Computed values

Zn4S2SeTe (No. 156), ordering with P3m1 symmetry, 30% of pairs unlike by Stillinger-Weber (force field) → atomic volume 23.0 Å³ per atom
MnSrCO2 (No. 47) by PET-OMat-S (machine-learned potential) → atomic volume 12.6 Å³ per atom
In2ScAlO6 (P-6m2) by PBEsol → atomic volume 11.8 Å³ per atom
Sr2HfSnSe6 (P4/mmm), at 2.5 GPa by PBEsol → atomic volume 26.9 Å³ per atom
Hf2CaSrO6 (No. 121) by PET-MAD-S 1.6 (machine-learned potential) → atomic volume 13.3 Å³ per atom
disodium peroxide (No. 189), -2.4% equibiaxial strain in (11-20) by PBE → atomic volume 12.4 Å³ per atom; vs experimental value: unstrained NaO (P-62m): volume 12.48 Å³/atom (diffraction)
cubic perovskite potassium metatantalate, +2.4% equibiaxial strain in (111) by PBEsol → atomic volume 13.1 Å³ per atom; vs experimental value: unstrained KTaO3 (Pm-3m): volume 12.69 Å³/atom (298 K, diffraction)
Al5ScN6 (No. 12), +1% uniaxial strain parallel to [010] by PET-OMat-S+D3(BJ) (machine-learned potential) → atomic volume 8.8 Å³ per atom